Computed values

Crystal  Symmetry  Functional  Volume [Å³/atom]  experiment
monoclinic TiI3Br  Pc  r2SCAN+D4  37  -
rhombohedral Be2Cr3F13  R-3m  r2SCAN+U  19  -
tetragonal ThAsTe  I4/mmm  DFT-PBE  27  -
monoclinic KNaFeO(PO4)  P21/m  DFT-r2SCAN  16  -
hexagonal BaAgP  P63/mmc  r2SCAN+rVV10  26  volume = 25.76 Å³/atom (diffraction)
rhombohedral NaTlTa2O6  R-3  DFT-r2SCAN  15  -
rhombohedral LiMn2AsO6  R3  DFT-r2SCAN  10  -
orthorhombic Cs2MgI2Br2  Pnma  r2SCAN+rVV10  42  -
cubic ZnAl2Te4  Fd-3m  HSE06+D3  26  -
orthorhombic K3Sc2Bi3  Pmmn  DFT-r2SCAN  38  -
orthorhombic LuHfTaO6  Pna21  DFT-r2SCAN  12  -
tetragonal Cs4TiTe4  P42/nmc  DFT-PBE  52  -